First-principles data

Q: What does CHGNet 0.3.0 (machine-learned potential) give for Ga1 Pd1 Y1 [No. 189] ((0001) biaxial strain, ε = -2.4%)?
A: The volume is 19.9 A^3/atom.

Measurements on unstrained Cu2ZnGeSe4 (I-42m) find a volume of 21.73 Å³/atom (diffraction).
Task: estimate the SevenNet-0+D3(BJ) (machine-learned potential) result for stannite Cu2ZnGeSe4 ((100) biaxial strain, ε = -1%).
Answer: volume 21.5 A^3/atom

Q: What does PBEsol give for Ni1 Pt2 Ti3 [No. 160]?
A: The volume is 17.4 A^3/atom.

Task: estimate the r2SCAN result for As1 Ti3 [No. 223].
Answer: volume 15.7 A^3/atom

As measured, unstrained BaSi2 (Pnma) has a volume of 29.03 Å³/atom (diffraction).
Q: What does PBEsol give for orthorhombic BaSi2 ((010) biaxial strain, ε = -0.75%)?
A: The volume is 27.7 A^3/atom.

Q: What does r2SCAN give for Ga4 Ta1 Zr1 [No. 191]?
A: The volume is 16.7 A^3/atom.

When ZrO2 (P21/c) is measured, the volume is 11.70 Å³/atom (diffraction).
Q: What does r2SCAN+rVV10 give for ZrO2 [Pnma]?
A: The volume is 21.2 A^3/atom.

Q: What does r2SCAN give for In2 Sn1 [No. 225]?
A: The volume is 30.8 A^3/atom.

Task: estimate the r2SCAN result for MnCo2InN [P4/mmm] (remark: doubtful).
Answer: volume 11.8 A^3/atom

Task: estimate the PBEsol result for Ta5 W3 [No. 123].
Answer: volume 16.8 A^3/atom

Q: What does r2SCAN give for Co3 Ir1 Ni1 [No. 44] ((010) biaxial strain, ε = -2%)?
A: The volume is 11.4 A^3/atom.

In the lab, TiO2 (Pbca) shows a volume of 10.72 Å³/atom (diffraction).
Q: What does r2SCAN give for brookite (TiO2)?
A: The volume is 10.8 A^3/atom.